Simulation summary

Crystal & Space group & System & Theory & Remark & Result & measured \\
\hline
Pt8Bi2Te & P4/mmm & at 3 GPa & DFT (LDA) & - & density of states N(E) averaged over approximately E_F ± 0.4 eV 0.422 states/eV per atom & - \\
Ge2SbInTe5 & P3m1 & +2.4% biaxial strain in the (0001) plane & DFT-PBEsol & - & density of states N(E) averaged over approximately E_F ± 0.4 eV 0.259 states/eV per atom & - \\
CSi5 & P-3m1 & - & SCAN & - & density of states N(E) averaged over approximately E_F ± 0.4 eV 0.110 states/eV per atom & - \\
dicobalt germanide & Pnma & +2% biaxial strain in the (010) plane & vdW-DF2 & - & density of states N(E) averaged over approximately E_F ± 0.4 eV 1.020 states/eV per atom; spin polarization near the Fermi level -28.43 %; highest spin moment of any atom 0.680 μ_B & - \\
FeTeO4 & Cmmm & - & DFT (LDA) & not the ground state; doubtful & density of states N(E) averaged over approximately E_F ± 0.4 eV 0.517 states/eV per atom; spin polarization near the Fermi level -53.17 % & - \\
W3NbS3Se5 & Cm & -1.5% uniaxial strain along [001], other dimensions held & PBE+D3(BJ) & doubtful & density of states N(E) averaged over approximately E_F ± 0.4 eV 0.271 states/eV per atom & - \\
Mg-Tl-In compound Mg10TlIn & C2 & - & DFT (r2SCAN) & - & density of states N(E) averaged over approximately E_F ± 0.4 eV 0.358 states/eV per atom & - \\
tungsten molybdenum chromium nitride W2Mo5CrN8 & Pm & -3% uniaxial strain along [010], other dimensions held & MS2 & - & density of states N(E) averaged over approximately E_F ± 0.4 eV 0.372 states/eV per atom & - \\
Rh-Al compound RhAl5 & R-3c & - & DFT-PBE & - & density of states N(E) averaged over approximately E_F ± 0.4 eV 0.436 states/eV per atom & - \\
Ni-Cu-Al compound Ni2Cu3Al & Pm & - & DFT-PBE & - & density of states N(E) averaged over approximately E_F ± 0.4 eV 0.749 states/eV per atom; spin polarization near the Fermi level -26.07 %; highest spin moment of any atom 0.381 μ_B & - \\
fct PtCo & - & spins alternating (001) planes & rSCAN & - & density of states N(E) averaged over approximately E_F ± 0.4 eV 0.854 states/eV per atom; highest spin moment of any atom 2.108 μ_B & PtCo (P4/mmm): ordered moment = 1.7 μB (for Co, on a powder) \\
Chevrel-phase Mo6NaSe8 & - & -2.4% biaxial strain in the (0001) plane & DFT-PBEsol & - & density of states N(E) averaged over approximately E_F ± 0.4 eV 0.528 states/eV per atom; strain energy 7.399 meV per atom; mean in-plane stress (negative in compression) -2.437 GPa & - \\
Ir-Co-Cu-Al compound IrCo2CuAl2 & P-4m2 & - & DFT-PBE & - & density of states N(E) averaged over approximately E_F ± 0.4 eV 0.947 states/eV per atom; spin polarization near the Fermi level -58.36 %; highest spin moment of any atom 1.659 μ_B & - \\
MnZn4 & Im-3m & - & DFT-PBEsol & not the ground state; doubtful & density of states N(E) averaged over approximately E_F ± 0.4 eV 0.757 states/eV per atom; spin polarization near the Fermi level -14.63 % & - \\
yttrium titanium aluminum oxide Y3Ti2AlO9 & P-3m1 & - & DFT-PBE & - & density of states N(E) averaged over approximately E_F ± 0.4 eV 0.330 states/eV per atom; spin polarization near the Fermi level 15.61 %; highest spin moment of any atom 0.313 μ_B & - \\
niobium molybdenum nitride NbMo3N4 & P-6m2 & P-6m2 order with 6% unlike pairs & DFT-PBE & - & density of states N(E) averaged over approximately E_F ± 0.4 eV 0.447 states/eV per atom; relative energy vs. P-3m1 ordering -0.266 meV per atom & - \\
ordered HfSe1.4Te0.6 & P3m1 & - & PBE+D3(BJ) & - & density of states N(E) averaged over approximately E_F ± 0.4 eV 0.188 states/eV per atom & - \\
vanadium tungsten molybdenum selenide V2WMoSe8 & P-6m2 & - & LDA+U & - & density of states N(E) averaged over approximately E_F ± 0.4 eV 0.163 states/eV per atom; spin polarization near the Fermi level 36.24 %; highest spin moment of any atom 1.292 μ_B & - \\
titanium tin selenide TiSn3Se8 & Cmmm & at 1 GPa & DFT-PBE & doubtful: the cells may differ in a second way, such as a distortion that only some of them made, so their differences needn't come from the stated change & density of states N(E) averaged over approximately E_F ± 0.4 eV 0.516 states/eV per atom & - \\
cadmium tin magnesium oxide Cd3Sn2MgO6 & P4mm & - & LDA+U & doubtful & density of states N(E) averaged over approximately E_F ± 0.4 eV 0.062 states/eV per atom & - \\
antimony & P63/mmc & - & rev-vdW-DF2 & - & density of states N(E) averaged over approximately E_F ± 0.4 eV 0.681 states/eV per atom & - \\
Sc-Cd compound ScCd2 & I41/amd & on the lattice of ScZn2 & DFT (LDA) & - & density of states N(E) averaged over approximately E_F ± 0.4 eV 0.689 states/eV per atom & - \\
NbTa3S7Se & P3m1 & +3% biaxial strain in the (0001) plane & PBE+D3(BJ) & doubtful & density of states N(E) averaged over approximately E_F ± 0.4 eV 0.681 states/eV per atom & - \\
ruthenium cobalt nickel silicide RuCo2NiSi8 & C2/m & +2% biaxial strain in the (100) plane & DFT-PBEsol & - & density of states N(E) averaged over approximately E_F ± 0.4 eV 0.381 states/eV per atom; strain energy 9.313 meV per atom; mean in-plane stress (negative in compression) 5.820 GPa & - \\
HgCr2S4 & Fd-3m & - & DFT (LDA) & - & density of states N(E) averaged over approximately E_F ± 0.4 eV 0.270 states/eV per atom; spin polarization near the Fermi level 82.39 %; highest spin moment of any atom 2.653 μ_B & ordered moment = 2.71 μB (for Cr, 4.2 K) \\
rhenium oxide Re3O4 & R-3m & at 3 GPa & DFT-PBE & - & density of states N(E) averaged over approximately E_F ± 0.4 eV 0.441 states/eV per atom & - \\
Ruddlesden–Popper bilayer strontium ruthenate & I4/mmm & - & r2SCAN+rVV10 & - & density of states N(E) averaged over approximately E_F ± 0.4 eV 0.260 states/eV per atom; spin polarization near the Fermi level -79.17 %; highest spin moment of any atom 1.454 μ_B & - \\
Sr4SbNbS8 & C2/m & on the lattice of Ba4SbNbS8 & DFT (r2SCAN) & doubtful: the average over energy may be far from the value at the Fermi level itself, and can even change the other way & density of states N(E) averaged over approximately E_F ± 0.4 eV 0.164 states/eV per atom & - \\
Co6MgSi4Ge2 & P3m1 & +2% biaxial strain in the (0001) plane & optB86b-vdW & - & density of states N(E) averaged over approximately E_F ± 0.4 eV 0.496 states/eV per atom & - \\
hafnium tantalum oxide HfTa3O8 & Pmmm & -4.5% uniaxial strain along [010] & DFT (r2SCAN) & - & density of states N(E) averaged over approximately E_F ± 0.4 eV 0.418 states/eV per atom; strain energy 31.25 meV per atom; uniaxial normal stress (compression negative) -18.55 GPa & - \\
Th2Sb2TeSe & P21/m & at 3 GPa & TPSS & - & density of states N(E) averaged over approximately E_F ± 0.4 eV 0.508 states/eV per atom & - \\
Ti2HfO5 & Cm & - & GFN1-xTB (tight binding) & - & density of states N(E) averaged over approximately E_F ± 0.4 eV 0.916 states/eV per atom & - \\